Computed values

Formula & Symmetry & System & measured & Theory & Calculated band gap [eV] \\
\hline
B2 AlTi & Pm$\bar{3}$m, No. 221 & on the lattice of TiMo & unstrained AlTi (phase not stated): band gap = 0 eV (metallic, no gap) & PBE & 0.00 \\
gahnite (Al$_{2}$ZnO$_{4}$) & - & - & - & HSE06@PBE & 5.95 \\
ordered CsI$_{0.75}$Br$_{0.25}$ & Im$\bar{3}$m, No. 229 & - & - & HSE06@PBE & 4.95 \\
PtMg & P$\bar{6}$m2, No. 187 & on the lattice of LiPt & - & LDA & 0.00 \\
CdS & P6$_{3}$mc, No. 186 & on the lattice of CdSe & unstrained CdS (greenockite, P63mc): band gap = 2.4 eV & HSE06@PBE & 1.76 \\
MgZn3S4 & P-43m & - & Zn0.75Mg0.25S (alloy, P63mc): band gap = 3.95 eV (film, 300 K, optical transmission) & HSE06 & 3.65 \\
ceria (CeO$_{2}$) & - & -1.5% biaxial strain in the (001) plane & unstrained CeO2 (fluorite, Fm-3m): band gap = 3.25 eV (powder, diffuse reflectance) & MS2 & 2.17 \\
matlockite-type BaFCl & P4/nmm & - & - & HSE06@PBE & 6.82 \\
zincblende CuCl & F$\bar{4}$3m, No. 216 & - & band gap = 3.4 eV (direct) & PBE+SOC & 1.05 \\
3C-SiC & F$\bar{4}$3m, No. 216 & +4.5% uniaxial strain along [111] & unstrained SiC (3C, F-43m): band gap = 2.3 eV (indirect) & GW (G₀W₀@PBE) & 2.03 \\
InP & - & at 1.5 GPa & InP (F-43m) at ambient pressure: band gap = 1.35 eV (300 K) & LDA & 0.67 \\
CdBeSSe & P3m1, No. 156 & -3.6% biaxial strain in the (0001) plane & - & HSE06@PBE & 1.41 \\